Computed values

According to GFN1-xTB (tight binding), Ga3Al2As5 (space group I-4m2) (+2% biaxial strain in the (001) plane) has a volume of 23.4 Å³/atom.
At the PET-OMAD-S (machine-learned potential) level, Al₃GaPAs₃ (space group Cm) shows a volume of 22.2 Å³/atom.
At the PET-MAD-S 1.6 (machine-learned potential) level, Cu₄SnPbS₄Se₂ (space group Cm) shows a volume of 21.6 Å³/atom.
According to r²SCAN, Ti₇Mn₂ (space group C2/m) (+1.6% equibiaxial strain in (001)) has a volume of 15.8 Å³/atom.
At the PBEsol level, HfS₂ (space group Pca2₁) shows a volume of 19.2 Å³/atom.
At the r²SCAN level, Ti₂WPt₃ (space group P3m1) (at 6 GPa) (remark: doubtful) shows a volume of 15.3 Å³/atom.
According to r²SCAN, La4CoBiSb (space group Amm2) (+1.5% uniaxial strain along [100]) has a volume of 30.6 Å³/atom.
At the PBEsol level, Hf₆ScGaN (space group F-43m) shows a volume of 18.8 Å³/atom.
According to r²SCAN, Cu4SiGeTe6 (space group Cm) (-0.8% biaxial strain in the (100) plane) has a volume of 26.1 Å³/atom.
According to MACE-MPA-0 (machine-learned potential), Ca₃GdNP₂ (space group Immm) has a volume of 22.7 Å³/atom.
According to r²SCAN, AgC₂N₃ (space group Pnma) (+1.5% equibiaxial strain in (001)) has a volume of 14.7 Å³/atom. Experimentally, unstrained AgC2N3 (Pnma) has a volume of 14.53 Å³/atom (diffraction).
According to PET-OMat-S (machine-learned potential), Rb4ZrTiP4 (space group I222) has a volume of 34.2 Å³/atom.
According to SevenNet-0 (machine-learned potential), CaV3O8 (space group P21/m) has a volume of 13.1 Å³/atom.
At the PBEsol level, SmMn₂Ge₂ (space group I4/mmm) shows a volume of 16.8 Å³/atom.
According to r²SCAN, Zr₂MnIn (space group P4/mmm) has a volume of 19.1 Å³/atom.
At the PBEsol level, Li₂CaAg₂As₂ (space group R-3m) (+1.5% uniaxial strain parallel to [0001]) shows a volume of 18.4 Å³/atom.
According to PBEsol, Ga3In4As4Sb3 (space group R3m) (at 4 GPa) has a volume of 26.6 Å³/atom.
At the PET-OMat-S (machine-learned potential) level, ordered Zn₀.₂₅Cd₀.₇₅S (space group I-42m) shows a volume of 24.5 Å³/atom.
At the LDA level, rock salt MgS shows a volume of 16.9 Å³/atom. In experiments on it, the volume is 17.61 Å³/atom (diffraction).
According to PBEsol, La2Y2PtCu3 (space group Pmm2) (Pmm2 order with 75% unlike pairs) has a volume of 22.6 Å³/atom.
At the PET-OMAD-S+D3(BJ) (machine-learned potential) level, InSbSSe₂ (space group P3m1) (-0.5% uniaxial strain parallel to [11-20]) shows a volume of 23.4 Å³/atom.
According to r²SCAN, Pb2SnTiO6 (space group P4/mmm) has a volume of 12.9 Å³/atom.
At the PET-OMAD-S+D3(BJ) (machine-learned potential) level, C₆H₄BCl₃N₂Se (space group C2/m) (at 3 GPa) shows a volume of 11.5 Å³/atom. Experimentally, C6H4BCl3N2Se (C2/m) at ambient pressure has a volume of 14.43 Å³/atom (296 K, diffraction).
At the MACE-MPA-0 (machine-learned potential) level, ScGe₃S₆H₃ (space group R3m) shows a volume of 22.5 Å³/atom.
According to PET-OMat-S (machine-learned potential), Zr3Pd5 (space group P4/mmm) has a volume of 17.8 Å³/atom.
According to PBEsol, Pb2ZrO6 (space group P-3m1) has a volume of 12.1 Å³/atom.
According to r²SCAN, Y2Ni2CGe2 (space group C2/m) (at 16 GPa) has a volume of 14.6 Å³/atom.
At the MACE-MPA-0+D3(BJ) (machine-learned potential) level, C₃H₃IN₂O₃ (space group P2₁/m) (at 1.5 GPa) shows a volume of 12.9 Å³/atom.
At the r²SCAN level, Ti₄CrN₄ (space group I4/m) shows a volume of 10.2 Å³/atom.
At the WC level, FeCoC (space group P2/m) (spins parallel) shows a volume of 9.1 Å³/atom.
At the LDA+U level, NbO₂ (space group Fmm2) shows a volume of 12.1 Å³/atom. Experimentally, NbO2 (I41/a) has a volume of 11.72 Å³/atom (diffraction).
According to LDA, ZnSiSe (space group P3m1) has a volume of 17.4 Å³/atom.